Simulation summary

At the GAM level, Zr2ScFe2Cu (I4mm) shows a density of states within about 0.4 eV of the Fermi level of 0.807 states/eV per atom.

At the WC level, PbCuSiP3 (Cm) (on the lattice of CuGeSiP3) shows a density of states within about 0.4 eV of the Fermi level of 0.235 states/eV per atom.

In the lab, Mn3Sr2Sb2O2 (I4/mmm) shows an ordered moment of 3.4 μB (for Mn, 4 K, neutron powder diffraction). At the DFT-PBEsol level, Mn3Sr2Sb2O2 (I4/mmm) (spins ferromagnetic) shows a density of states within about 0.4 eV of the Fermi level of 0.483 states/eV per atom, a spin polarisation near the Fermi level of -6.66 % and a largest spin moment on one atom of 3.761 μB.

At the DFT-PBEsol level, Ni12Pt2MoCr (Cmmm) (+1.5% shear strain between [001] and [010]) shows a density of states within about 0.4 eV of the Fermi level of 1.419 states/eV per atom, a spin polarisation near the Fermi level of 14.63 %, a largest spin moment on one atom of 1.554 μB, an energy relative to the unstrained cell of 0.489 meV/atom and a shear stress of 0.922 GPa.

At the rMS-RPBEl level, Mo11Nb (Immm) shows a density of states within about 0.4 eV of the Fermi level of 0.570 states/eV per atom.

At the DFT-PBEsol level, AlW2Nb (I4/mmm) shows a density of states within about 0.4 eV of the Fermi level of 0.875 states/eV per atom.

At the HSE06+D3(BJ) level, V2TiHfSe2Te6 (P1) shows a density of states within about 0.4 eV of the Fermi level of 0.277 states/eV per atom, a spin polarisation near the Fermi level of 29.61 % and a largest spin moment on one atom of 1.835 μB.

According to TM, In3Sc3Sb2S4 (P-1) has a density of states within about 0.4 eV of the Fermi level of 0.184 states/eV per atom.

According to DFT (LDA), VKCs2Br6 (Fm-3m) (spins ferromagnetic) (remark: doubtful: the average over energy may be far from the value at the Fermi level itself, and can even change the other way) has a density of states within about 0.4 eV of the Fermi level of 0.412 states/eV per atom.

At the DFT-r2SCAN level, ordered GaSb0.5P1.5 (P3m1) shows a density of states within about 0.4 eV of the Fermi level of 0.238 states/eV per atom.

At the vdW-DF-C09 level, La6SiC2I6 (C2/m) (on the lattice of Y6SiC2I6) shows a density of states within about 0.4 eV of the Fermi level of 0.553 states/eV per atom.

According to optB88-vdW, CoBa2B2O6 (R-3m) (+1.2% biaxial strain in the (0001) plane) (remark: doubtful: the average over energy may be far from the value at the Fermi level itself, and can even change the other way) has a density of states within about 0.4 eV of the Fermi level of 0.336 states/eV per atom.

According to DFT-PBEsol, Y3GeS2 (C2/c) has a density of states within about 0.4 eV of the Fermi level of 0.275 states/eV per atom.

According to rev-vdW-DF2, Ir3Ru3ZrHf2Sc3 (Imm2) (-2.25% biaxial strain in the (010) plane) has a density of states within about 0.4 eV of the Fermi level of 0.329 states/eV per atom.

According to DFT-PBEsol, CoN2 (Pnnm) has a density of states within about 0.4 eV of the Fermi level of 0.416 states/eV per atom, a spin polarisation near the Fermi level of -11.71 % and a largest spin moment on one atom of 0.461 μB.

According to DFT-PBEsol, Cr2CuS4 (I4_1/amd) (+2% biaxial strain in the (001) plane, other dimensions held) has a density of states within about 0.4 eV of the Fermi level of 0.449 states/eV per atom, a spin polarisation near the Fermi level of 80.27 %, a largest spin moment on one atom of 2.676 μB and a mean in-plane stress, positive in tension of 4.312 GPa.

At the DFT (LDA) level, ZnCu2O4 (Fd-3m) shows a density of states within about 0.4 eV of the Fermi level of 0.959 states/eV per atom and a largest spin moment on one atom of 0.000 μB.

At the DFT-PBEsol level, SnCdZn6Ca8 (Cmmm) shows a density of states within about 0.4 eV of the Fermi level of 0.584 states/eV per atom.

At the r2SCAN+D3(BJ) level, Sr3Ta2TiO9 (P-3m1) (-2.4% uniaxial strain along [11-20]) shows a density of states within about 0.4 eV of the Fermi level of 0.223 states/eV per atom, an energy relative to the unstrained cell of 5.606 meV/atom and a uniaxial stress, positive in tension of -5.961 GPa.

At the PBEsol+SOC level, AgNi (Pmma) (spins alternating (100) planes) shows a density of states within about 0.4 eV of the Fermi level of 1.689 states/eV per atom, a largest spin moment on one atom of 0.001 μB and an energy relative to the ferromagnetic start of 2.05 meV per Ni atom.

At the DFT-PBEsol level, Ir4Mg2SrSi4 (I-42m) (at 5 GPa) shows a density of states within about 0.4 eV of the Fermi level of 0.376 states/eV per atom.

At the DFT-r2SCAN level, Ti3Mn5Co3Zn (P3m1) (remark: doubtful) shows a density of states within about 0.4 eV of the Fermi level of 0.949 states/eV per atom, a spin polarisation near the Fermi level of -14.16 % and a largest spin moment on one atom of 2.446 μB.

According to r2SCAN+rVV10, Pb7SiC4 (P3m1) (at 8 GPa) has a density of states within about 0.4 eV of the Fermi level of 0.297 states/eV per atom.

According to GFN1-xTB (tight binding), W3NbS7Se (P3m1) (at 1 GPa) has a density of states within about 0.4 eV of the Fermi level of 0.300 states/eV per atom.